Calculated properties

CrVO4-type aluminium phosphate by SOGGA11 -> volume per atom 10.2 Å³/atom [lab value: AlPO4 (P3121): volume 12.86 Å³/atom (diffraction)]
rhombohedral tin sesquioxide (R-3) by r2SCAN+rVV10 -> ΔEf -1.67 eV atom⁻¹
rhombohedral CaSSrTe (R3m) by PET-MAD-S 1.6 (machine-learned potential) -> ΔEf -2.21 eV atom⁻¹
trigonal Br6NaRbTe (P312) by PBEsol+D4 -> ΔEf -1.16 eV atom⁻¹
rhombohedral AlB2BaGaO7 (R3), +2.4% [11-20] uniaxial strain by PET-OMat-S (machine-learned potential) -> energy relative to the unstrained structure 3.345 meV atom⁻¹, applied uniaxial stress (σ > 0 for tension) 2.853 GPa
tetragonal discandium carbide (I41/amd), constrained to the Sc2O lattice by r2SCAN-L -> mean density of states in a window of roughly ±0.2 eV centred on EF 0.608 states/eV per atom
trigonal I6MgRbSb (P312), external pressure of 8 GPa by vdW-DF-C09 (remark: without LO-TO splitting) -> highest optical phonon frequency at Γ 312 1/cm
tetragonal zinc silicon phosphide (P-4m2) by r²SCAN -> calculated energy band gap 1.00 eV [lab value: ZnSiP2 (chalcopyrite, I-42d): band gap 2.07 eV]
tetragonal Cu3GeS4 (I-42m), constrained to the Ag3GeS4 lattice by r²SCAN (remark: doubtful) -> electrical resistivity at 300 K 125.5 μΩ-cm
SiGe (P3m1), at 3 GPa by Tersoff (force field) (remark: without LO-TO splitting) -> highest optical phonon frequency at Γ 466 1/cm [lab value: Si0.5Ge0.5 (diamond-type random alloy, Fd-3m): highest zone-centre phonon 490 cm⁻¹ (film, 300 K, Raman scattering)]
monoclinic Li2O4PtRb2 (C2/m), constrained to the K2Li2PtO4 lattice by PBEsol (remark: without LO-TO splitting) -> highest optical phonon frequency at Γ 732 1/cm
cubic BaGeSr (F-43m) by PBEsol -> longitudinal sound velocity vl (polycrystalline) 3.119 km/s, speed of sound (shear waves, polycrystal) 1.702 km/s, ΘD (elastic) 166.8 K
orthorhombic Mo3W (Immm), constrained to the TiMo3 lattice by r²SCAN -> softest optical mode frequency at q = 0 (negative if unstable) 135.2 1/cm, λe-ph 0.366, electron mean free path at 300 K 14.49 nm
trigonal CdSe2Sn2Te (P3m1), under biaxial strain of -3% in the (0001) plane by MS2 -> mean density of states in a window of roughly ±0.2 eV centred on EF 0.073 states/eV per atom
Ti3Cu (Fm-3m) by r²SCAN (remark: doubtful: the cells may be in different spin or electronic states, so their differences needn't come from the stated change) -> ΔEf 0.06 eV atom⁻¹
trigonal S3Se2Te3Zr4 (P3m1) by SCAN (remark: doubtful: it includes the strain energy of another functional's geometry) -> ΔEf -1.24 eV atom⁻¹